When Nb4WB6 [Cmmm] is calculated with MS0 (remark: doubtful: it includes the strain energy of another functional's geometry), the energy of formation is -0.6 eV per atom.

We ran HSE06+D3 on SrBr2 [R-3m, no. 166] and found that its calculated smallest direct gap is 5.557 eV, its shear modulus (Hill average) is 5.86 GPa, its Young's modulus (Hill average) is 15.00 GPa, its elastic constant C11 is 31.82 GPa, its elastic constant C12 is 10.07 GPa and its elastic constant C13 is 7.01 GPa.

We ran PBEsol on Lu5TiZn6 [Immm, no. 71] and found that its volume is 19 Å³ per atom.

When La2P [I4/mmm, no. 139] ((001) plane strained biaxially by -2.25%) is calculated with LAK, the calculated band gap is 0.0 eV.

When YAl [Cmcm] is calculated with MACE-MPA-0 (machine-learned potential), the energy of formation is -0.4 eV per atom.

We ran PBEsol on BaAl2O4 [P6322] (+2.4% uniaxial strain along [0001]) and found that its volume is 15 Å³ per atom. In the lab, unstrained BaAl2O4 (P6322) shows a volume of 14.88 Å³/atom (diffraction).

We ran r2SCAN on Nb4CoP [P4/mcc, no. 124] and found that its lattice constant a is 6.116 Å, its lattice constant c is 4.995 Å, its density is 8.204 g/cm³ and its mean distance to the nearest neighbour is 2.553 Å. Experimentally, it has a = 6.118, c = 4.996 Å (diffraction) and a density of 8.2 g/cm³ (Nb4CoSi type, X-ray density, X-ray diffraction).

We ran r2SCAN+D3(BJ) on Hf2STe3 [C2/m, no. 12] and found that its energy of formation is -1.2 eV per atom.

We ran PBEsol on Ti4Al2Sn5Ge [Cm, no. 8] and found that its calculated band gap is 0.0 eV.

We ran optB88-vdW+U on BiCrCl6 [C2, no. 5] (lattice fixed to that of BiCrBr6) and found that its largest spin moment on one atom is 3.009 μB.

We ran PBEsol on AlHf2NbO8 [I-4m2, no. 119] ((001) plane strained biaxially by -0.8%) and found that its onset of strong absorption (10 per μm) is 4.122 eV, its reflectance at 589 nm is 14.27 %, its refractive index at 589 nm is 2.214, its extinction coefficient at 589 nm is 0.000, its refractive index at 193 nm is 2.588 and its extinction coefficient at 193 nm is 1.071.

When Ti2PdNiSi4 [Pm, no. 6] is calculated with PBEsol, the density of states within about 0.2 eV of the Fermi level is 0.402 states/eV per atom.